Calculated properties

crystal & symmetry & system & functional & result & measured \\
\hline
rhombohedral MgLu2GeO6 & R3 & +2.4% biaxial strain in the (0001) plane & HSE06 & calculated minimum direct band gap 5.561 eV & - \\
CuInSTe & I212121 & - & revM11 & calculated minimum direct band gap 5.137 eV & - \\
triclinic ZnCdSn2P3As & P1 & -1% biaxial strain in the (001) plane & DD-r2SCANH & calculated minimum direct band gap 1.192 eV & - \\
rock-salt NaCl & Fm-3m & - & HSE06 & calculated minimum direct band gap 6.553 eV & band gap 8.61 eV (NaCl structure) \\
cubic NbFeSb & F-43m & -2% biaxial strain in the (001) plane & HSE06 & calculated minimum direct band gap 2.076 eV & - \\
monoclinic SnSi5N8 & Pm & - & PBEsol & calculated minimum direct band gap 3.096 eV & - \\
tetragonal MgZnO2 & I41/amd & on the lattice of MgNiO2 & HSEsol & calculated minimum direct band gap 5.451 eV & MgZnO2 (alloy, P63mc): band gap 4.5 eV (film) \\
tetragonal AgCuCdSiS4 & I-4 & - & HISS+SOC & calculated minimum direct band gap 2.643 eV & - \\
ilmenite-type ZnSiO3 & - & - & TASK & calculated minimum direct band gap 6.148 eV & - \\
tetragonal SrPbN2 & I-42d & - & GW (G₀W₀@HSE06) & calculated minimum direct band gap 1.331 eV & - \\
triclinic PCl3 & P-1 & - & PBE0 & calculated minimum direct band gap 5.492 eV & - \\
Cs2Hg3Zr2S8 & P-1 & - & HSE06 & calculated minimum direct band gap 3.101 eV & - \\
HgZnSSe & P63mc & - & N12-SX & calculated minimum direct band gap 1.253 eV & - \\
B3 AlAs & - & -1% biaxial strain in the (111) plane & rMGGAC & calculated minimum direct band gap 3.744 eV & unstrained AlAs (zincblende, F-43m): smallest direct gap 3.03 eV (300 K, excitonic gap, high impurity content, photoluminescence) \\
orthorhombic CsCuSe & Cmcm & -2.4% uniaxial strain along [100] & HSE06 & calculated minimum direct band gap 2.777 eV; E_strained − E_unstrained 1.108 meV/atom; longitudinal stress in uniaxial tension (+) or compression (−) -0.388 GPa & - \\
triclinic AgCuCdSnSeS3 & P1 & +3% biaxial strain in the (010) plane, other dimensions held & r2SCAN & calculated minimum direct band gap 0.181 eV & - \\